crystal; space group; system; expt.; theory; remark; result
Nb2S3Se; P-6m2; P-6m2 order with 20% unlike pairs; -; GFN1-xTB (tight binding); -; "density of states within about 0.4 eV of the Fermi level 1.022 states/eV per atom; energy relative to the P-6m2 order with 15% unlike pairs 16.06 meV/atom"
CaO3Sn2; P4/nmm; -; -; rev-vdW-DF2; -; volume 16.9 Å³/atom
BaO6SnTi2; I4mm; -; -; MACE-MPA-0+D3(BJ) (machine-learned potential); doubtful: it relaxed to a cell whose proportions differ from the given one's by over 8%; "elastic constant C44 43.37 GPa; Poisson's ratio (Hill average) 0.244; longitudinal speed of sound in a polycrystal 4.240 km/s; transverse speed of sound in a polycrystal 2.467 km/s; elastic Debye temperature 337.9 K"
Si2TaTi; R-3m; under biaxial strain of -2% in the (0001) plane; -; PBEsol; -; strain normal to the (0001) plane 2.962 %
Heusler Co2FeGe; Fm-3m; -; net moment = 1.44 μB/atom; SCAN; -; net moment 1.50 μB/atom
CoHf2Mn; P4/mmm; ordering with P4/mmm symmetry, 67% of pairs unlike; -; r2SCAN; -; density of states within about 0.4 eV of the Fermi level 0.579 states/eV per atom
HfSe2; -; sheet; -; PBE; -; ionization energy 5.58 eV
InN2Sc; C2/m; -; -; PET-MAD-S 1.6+D3(BJ) (machine-learned potential); without LO-TO splitting; top optical phonon 636 cm-1